Calculated properties

| Formula | Symmetry | Theory | C33 [GPa] | C44 [GPa] | C66 [GPa] | lab value |
|---|---|---|---|---|---|---|
| C16 Zr2Ni | I4/mcm | BLYP | 138 | 18.3 | 2.6 | C33 = 147 GPa (CuAl2 (C16) type), C44 = 23.99 GPa (single crystal, 293 K), C66 = 9.66 GPa (single crystal, 293 K) |
| Bi2Ge3O9 | No. 176 | r2SCAN+D3 | 84.5 | 31.3 | 48.3 | - |
| CdSb | No. 61 | HSEsol | 81.5 | 17.0 | 26.2 | - |
| half-Heusler TiNiSn | - | optB88-vdW | 220 | 65.0 | 65.0 | - |
| sillenite-type Bi12TiO20 | - | PBEsol | 124 | 25.3 | 25.3 | C44 = 24 GPa (295 K) |
| cubic Y2O3 | Ia-3 | B3LYP | 219 | 75.0 | 75.0 | C44 = 74.6 GPa (cubic) |
| rhombohedral perovskite PrAlO3 | - | PBE+D3 | 401 | 121 | 109 | - |
| FeSiO3 | No. 61 | r2SCANh | 137 | 54.1 | 62.2 | - |
| MoB-type WB | - | rVV10 | 551 | 225 | 251 | - |
| β-AgI | - | r²SCAN | 40.4 | 4.2 | 4.6 | C33 = 35.4 GPa (wurtzite, 298 K), C44 = 3.73 GPa (295 K), C66 = 3.99 GPa (wurtzite, 298 K) |
| CrOCl | No. 59 | r2SCAN+D3 | 31.6 | 12.7 | 62.1 | - |
| rhombohedral Sb | - | HSEsol | 49.5 | 44.6 | 42.6 | C33 = 42.7 GPa (single crystal, 293 K, ultrasonic), C44 = 39.3 GPa (single crystal, 295 K), C66 = 34.2 GPa (single crystal, ultrasonic pulse echo) |
| diaspore (AlO(OH)) | Pnma | BEEF-vdW | 220 | 89.9 | 113 | - |
| orthorhombic LaGaO3 | No. 62 | PBE | 282 | 87.2 | 94.9 | - |
| Be3Al2Si6O18 | P6/mcc | PBE+D3 | 268 | 60.1 | 83.1 | C33 = 277.6 GPa (beryl, single crystal, 298 K), C44 = 65 GPa (beryl, single crystal, 298 K), C66 = 86.6 GPa (beryl, single crystal, bending and twisting rods) |
| epsilon-FeSi | No. 198 | vdW-DF2 | 290 | 132 | 132 | C44 = 125.2 GPa (single crystal, 300 K) |
| LiSrAlF6 | No. 163 | HSEsol | 108 | 46.7 | 33.2 | - |
| zincblende CdSe | - | PBE0 | 64.0 | 23.9 | 23.9 | - |
| monticellite (CaMgSiO4) | - | revPBE+D3 | 219 | 61.2 | 47.8 | - |
| rock-salt CaO | Fm-3m | revTPSS | 221 | 76.1 | 76.1 | C44 = 80.32 GPa (rock salt, 298 K, sound velocities) |
| NaCl-type YSb | - | revPBE | 136 | 23.3 | 23.3 | - |
| bixbyite In2O3 | No. 206 | rev-vdW-DF2 | 228 | 58.0 | 58.0 | - |
| eitelite Na2Mg(CO3)2 | - | MS2 | 106 | 23.4 | 68.7 | - |
| AlB2-type VB2 | - | revPBE+D3 | 534 | 270 | 314 | - |